DFT results

compound	symmetry	method	r2SCAN volume at room temperature including vibrational effects [Å3/atom]	expt.
LaThCo₄B₄	P4/mmm, no. 123	r²SCAN, at 300 K with vibrations	12.99	-
SrB₂O₃(OH)₂	P2₁, no. 4	r²SCAN+rVV10, at 300 K with vibrations	8.77	-
Re₄OsC	Pmm2, no. 25	r²SCAN, at 300 K with vibrations	13.08	-
strontianite (SrCO₃)	-	r²SCAN, at 300 K with vibrations	13.19	volume = 12.95 Å³/atom (diffraction)
Al4TaNb3O16	P2	r²SCAN, at 300 K with vibrations	10.13	-
Li₂BeF₄	Fd-3m, no. 227	r²SCAN+rVV10, at 300 K with vibrations	8.38	Li2BeF4 (R-3): volume = 10.82 Å³/atom (diffraction)
GaAl₂V₃O₁₂	C2, no. 5	r²SCAN, at 300 K with vibrations	15.75	-
BaOsO3	Pm-3m	r²SCAN, at 300 K with vibrations	13.21	-